{"compound": "CdCuBS3", "space_group": "Cc, No. 9", "method": "HSEsol", "calculated direct band gap [eV]": 2.95, "crystallographic density D_x [g/cm³]": 4.64}
{"compound": "ZnNi4La", "space_group": "Cmmm, No. 65", "method": "DFT (r2SCAN)", "net spin moment [μB/atom]": 0.00}
{"compound": "Mo5V2Ti2C9", "space_group": "P-6m2, No. 187", "method": "DFT (r2SCAN)", "modulus of elasticity in shear [GPa]": 208.7, "tensile modulus [GPa]": 516}
{"compound": "lithium titanium silicate", "space_group": "P-1, No. 2", "method": "DFT (PBEsol)", "E_form [eV per atom]": -2.73}
{"compound": "MnLiAs", "space_group": "P4/nmm, No. 129", "system": "transition: Néel", "method": "r2SCAN fit to orders", "Curie–Weiss temperature Θ_CW from exchange parameters fitted to magnetic orderings [K]": -2163, "magnon bandwidth W from a fit to the energies of magnetic configurations [meV]": 224}
{"compound": "SnPtO4", "space_group": "I41md, No. 109", "method": "DFT (r2SCAN)", "B_0 [GPa]": 228}
{"compound": "VNb7Ti2", "space_group": "P4mm, No. 99", "method": "DFT (PBE)", "net spin moment [μB/atom]": 0.00}
{"compound": "Ta3HfYbGe4", "space_group": "P-1, No. 2", "system": "ISPIN = 1", "method": "DFT (r2SCAN)", "V/N [Å3/atom]": 17.7}
{"compound": "cesium hydrogen sulfate", "space_group": "P1, No. 1", "method": "DFT (r2SCAN)", "crystallographic density D_x [g/cm³]": 3.35, "atomization energy per atom [eV per atom]": 4.14, "experiment": "CsHSO4 (P21/c): density 3.35 g/cm³"}
{"compound": "CsLiCl2", "space_group": "P4/nmm", "method": "optB86b-vdW", "V/N [Å3/atom]": 27.7}
{"compound": "CrKSi3O8", "space_group": "Cm, No. 8", "method": "DFT (r2SCAN)", "crystallographic density D_x [g/cm³]": 4.10, "energy relative to competing phases [meV/atom]": 108, "atomization energy per atom [eV per atom]": 5.87}
{"compound": "GeP", "space_group": "P4/mmm", "method": "r2SCAN+rVV10", "net spin moment [μB/atom]": 0.00}
{"compound": "Fe4ScB8", "space_group": "Immm, No. 71", "method": "DFT (r2SCAN)", "E_form [eV per atom]": -0.26}
{"compound": "ordered K0.5Na0.5BeF3", "space_group": "C2/m, No. 12", "method": "DFT (r2SCAN)", "B_0 [GPa]": 32}
{"compound": "Al5Cu2Ni", "space_group": "R3m, No. 160", "method": "DFT (r2SCAN)", "V/N [Å3/atom]": 14.7}
{"compound": "FeNiB2", "space_group": "I41md", "method": "DFT (r2SCAN)", "V/N [Å3/atom]": 8.0}
{"compound": "PbKBrF2", "space_group": "I4mm, No. 107", "method": "r2SCAN+rVV10", "crystallographic density D_x [g/cm³]": 5.54, "energy relative to competing phases [meV/atom]": -19, "atomization energy per atom [eV per atom]": 3.82}
{"compound": "Cu6KAs3", "space_group": "Cm, No. 8", "method": "PBEsol, Reuss's bound at 300 K", "Reuss-averaged bulk modulus at 300 K (PBEsol) [GPa]": 34}
{"compound": "MnRb2I4", "space_group": "P21/m, No. 11", "method": "r2SCAN+rVV10", "V/N [Å3/atom]": 43.2}
{"compound": "CaSb2O4", "space_group": "C2/m, No. 12", "method": "r2SCAN+rVV10", "net spin moment [μB/atom]": 0.00}
{"compound": "CdAuNb4", "space_group": "Cmmm, No. 65", "method": "DFT (r2SCAN)", "net spin moment [μB/atom]": 0.00}
{"compound": "Mn3NiZn2O8", "space_group": "C2/m, No. 12", "method": "DFT (r2SCAN)", "E_form [eV per atom]": -1.85}
{"compound": "NaCuSnTe2", "space_group": "P4/nmm", "method": "hybrid DFT (HSE06)", "calculated band gap [eV]": 0.85}
{"compound": "Zn8Ir4Sr3", "space_group": "I4/mmm, No. 139", "method": "DFT (PBE)", "V/N [Å3/atom]": 20.2}
{"compound": "γ-lithium metaborate", "method": "r2SCAN+rVV10", "B_0 [GPa]": 175}
{"compound": "CoBiO4", "space_group": "I41md, No. 109", "method": "r2SCAN+U", "net spin moment [μB/atom]": 0.00}
{"compound": "Nb6Zr3Mg", "space_group": "P4mm, No. 99", "method": "DFT (r2SCAN)", "crystallographic density D_x [g/cm³]": 7.09, "energy relative to competing phases [meV/atom]": 38, "atomization energy per atom [eV per atom]": 5.70, "electronic DOS g(E_F) [per eV per atom]": 1.31}
{"compound": "LiZn4As3", "space_group": "R-3m", "method": "DFT (r2SCAN)", "V/N [Å3/atom]": 19.0}
{"compound": "rock-salt cesium fluoride", "space_group": "Fm-3m, No. 225", "method": "r2SCANh", "calculated band gap [eV]": 7.06, "experiment": "band gap 9.9 eV"}
{"compound": "ordered BaHf0.5Zr0.5Te3", "space_group": "Pmc21, No. 26", "method": "r2SCAN+rVV10", "E_form [eV per atom]": -1.46}
{"compound": "Mn4Pd9O26", "space_group": "P2/m", "method": "r2SCAN+U", "V/N [Å3/atom]": 11.5}
{"compound": "Fe3Zn2Ag5O10", "space_group": "C2/m, No. 12", "method": "DFT (r2SCAN)", "E_form [eV per atom]": -1.03}